Calculated properties

Crystal & Functional & Result & observed \\
\hline
chalcopyrite CuAlSe2 & HSE06 & volume 22 Å³ per atom & volume 21.54 Å³/atom (diffraction) \\
skutterudite CeOs4P12 & r2SCAN & computed minimum direct band gap 0.32 eV & optical gap 0.3 eV (filled skutterudite, optical) \\